NbP (#194) | rSCAN (remark: doubtful: it includes the strain energy of another functional's geometry) | formation energy -0.9 eV per atom
ScGaO$_3$ (#161), -2% biaxial strain in the (0001) plane | PET-MAD-S 1.6+D3(BJ) (machine-learned potential) | energy relative to the unstrained cell 11.08 meV/atom | mean in-plane stress, positive in tension -8.588 GPa
Mn$_3$Ir (#194), +1.5% uniaxial strain along [1-100] | PBE | volume 12 Å³ per atom
CdFeOS (R3m), -1.5% uniaxial strain along [0001], other dimensions held | PBEsol | net magnetic moment 0.9 μB per atom
AlGa3O6 (R3), +2% biaxial strain in the (0001) plane, other dimensions held | PBE | computed smallest direct gap 2.771 eV [measured: Al0.5Ga1.5O3 (alloy, monoclinic beta, C2/m): band gap = 5.15 eV (film, XPS energy loss onset)]
cubic perovskite KTaO$_3$, -4.5% uniaxial strain along [111], other dimensions held | PET-OMat-S (machine-learned potential) | energy relative to the unstrained cell 27.61 meV/atom | uniaxial stress, positive in tension -15.62 GPa
BaPbPBr (Pmm2) | r2SCAN | volume 45 Å³ per atom
nitratine (NaNO$_3$) (#167) | LDA | elastic constant C33 41.77 GPa | elastic constant C44 19.50 GPa [measured: C33 = 37.4 GPa (soda niter, single crystal, 298 K), C44 = 11.3 GPa (nitratine, single crystal, 298 K)]